First-principles data

strontium calcium orthosilicate (Pnma, no. 62) / r²SCAN / energy of formation -3.26 eV/atom
CsRu₈Si₆As₂ (P4/mmm, no. 123) / r²SCAN / energy of formation -0.57 eV/atom
Cd₄B₆O₁₃ (I-43m, no. 217) / HSE / energy of formation -2.06 eV/atom
Mo₃O₈ (P2₁/m, no. 11) / r2SCAN+U / energy of formation -1.91 eV/atom
rhombohedral lanthanum cobaltate / r2SCAN+U / energy of formation -2.55 eV/atom; vs expt.: formation enthalpy -2.554 eV/atom (powder, 298.15 K, acid solution calorimetry)
Hf₂₉TiO₃₂N₁₈ (Cm, no. 8) / r²SCAN / energy of formation -3.02 eV/atom
MgNiIr (Cmcm, no. 63) / r²SCAN / energy of formation -0.31 eV/atom
TlBaPtTaO₆ (F-43m, no. 216) / r²SCAN / energy of formation -2.03 eV/atom
ZnGa₂HfN₄ (Pmn2₁, no. 31) / HSE / energy of formation -0.73 eV/atom
Y4Rh3Pd9 (Pm-3m) / r²SCAN / energy of formation -0.75 eV/atom
GeSbO₃(AsO₄) (P2₁, no. 4) / r2SCAN+rVV10 / energy of formation -1.51 eV/atom
Be₂GaPN₄ (Pnma, no. 62) / r²SCAN / energy of formation -1.05 eV/atom
Ca5Au2Pb4 (Pbam) / r²SCAN / energy of formation -0.70 eV/atom
Ti₇S₁₃ (P321, no. 150) / r2SCAN+rVV10 / energy of formation -1.48 eV/atom
Ta36InSi17C18 (R3m) / r²SCAN / energy of formation -0.55 eV/atom
TlMg₃In₅Te₁₂ (I-4, no. 82) / r2SCAN+rVV10 / energy of formation -0.56 eV/atom
KGd₂ONI₂ (Cmme, no. 67) / r2SCAN+rVV10 / energy of formation -2.21 eV/atom
SiO2 (I-43m) / r²SCAN / energy of formation -3.01 eV/atom; vs expt.: SiO2 (amorphous): formation enthalpy -903.49 kJ/mol (298.15 K)
NaPt₃In₅Ga (P-3m1, no. 164) / r2SCAN+rVV10 / energy of formation -0.50 eV/atom
Cd₄MnTeSe₄ (I-4, no. 82) / r2SCAN+rVV10 / energy of formation -0.71 eV/atom
Mg₁₃Cd₄Al₁₂ (I-43m, no. 217) / GGA-PBEsol / energy of formation 0.01 eV/atom
Y₃ScO₆ (Ia-3, no. 206) / r²SCAN / energy of formation -3.85 eV/atom
La₁₁AgNb₄O₂₈ (P1, no. 1) / r²SCAN / energy of formation -3.35 eV/atom
LiGaNb2O4 (P63/mmc) / r²SCAN / energy of formation -2.32 eV/atom